DFT results

r2SCAN meta-GGA predicts that Ti₂ScO₄ [I4/mmm, no. 139] has an atomic volume of 10.5 A^3/atom.
DFT (PBEsol) predicts that PrRuC2 [Amm2] has an average linear CTE at 300 K from full quasi-harmonic PBEsol calculations of 6.6 ×10⁻⁶ K⁻¹ and a PBEsol magnitude of the mean linear thermal expansivity at T = 300 K of 6.4 ×10⁻⁶ K⁻¹.
r2SCAN+rVV10 gives AlLiCs₂F₆ [P3̄m1, no. 164] a static dielectric constant of 6.5.
G0W0 from r2SCAN gives SrNaAs [P6̄2m, no. 189] a minimum direct G0W0 band gap (r2SCAN starting point) of 2.00 eV and an energy of the minimum direct gap above Eg in r²SCAN-based G₀W₀ of 0.00 eV.
r2SCAN meta-GGA gives Th₃Si₃PH₂ [P6̄2m, no. 189] an E_form of -0.71 eV per atom.
HSE06 hybrid DFT predicts that NaMgSb [F-43m] has a theoretical band gap of 1.53 eV.
r2SCAN meta-GGA predicts that TaRh3H [Pm-3m] has an atomic volume of 12.0 A^3/atom.
r2SCAN, averaged at 300 K predicts that InSBr (indium sulfide bromide) [R3m, no. 160] has an average effective mass of holes of 1.19 m0.
r2SCAN meta-GGA predicts that chalcopyrite zinc tin arsenide has a theoretical direct gap Eg^dir of 0.31 eV. In the lab, it shows a band gap of 0.7 eV (polycrystal, thermal gap from Arrhenius slope of high-temperature conductivity).
r2SCAN meta-GGA gives Li₄O₃ [C2/m, no. 12] an E_form of -1.70 eV per atom.
DFT (PBEsol) predicts that Zr₂AcKO₆ [Cm, no. 8] has an atomic volume of 14.0 A^3/atom.
r2SCAN+rVV10 predicts that PI3 [R-3] (remark: without LO-TO splitting) has a maximum zone-center phonon frequency (no LO-TO splitting) of 298 1/cm.
RPBE gives Y₂CaC₆ [C2/m, no. 12] (compare: mixture) a volume V from the Hammer–Hansen–Nørskov functional (RPBE) of 14.86 A^3/atom and a formation energy computed using the RPBE functional of -0.125 eV per atom.
r2SCAN meta-GGA gives BaPaP2 [R-3m] (remark: the magnetic order is undecided) a maximum on-site magnetic moment of 0.46 μB, a magnetic polarization J of 0.00 T, an abs((N_↑ − N_↓)/(N_↑ + N_↓)) at EF of 0.0 % and an E(lowest non-FM order) − E(FM) of -3 meV per magnetic atom.
r2SCAN, harmonic predicts that InMg₂Y [P4/mmm, no. 123] has a min ω_opt(Γ) (r2SCAN, < 0 if imaginary) of 102 1/cm, a highest Γ-point phonon frequency without LO-TO splitting (r2SCAN) of 236 1/cm, a lowest wavenumber of the cell-doubling phonons calculated with r2SCAN (negative if imaginary) of 57 1/cm, a most negative vibrational frequency with the r2SCAN meta-GGA (0 if all frequencies are real) of 0 1/cm, a phonon cutoff frequency from r2SCAN of 258 1/cm and a centre of gravity of the r²SCAN vibrational density of states of 149 1/cm.
HSE06+D3 gives InTeI [P2₁/c, no. 14] a net spin moment of 0.00 Bohr magnetons per atom.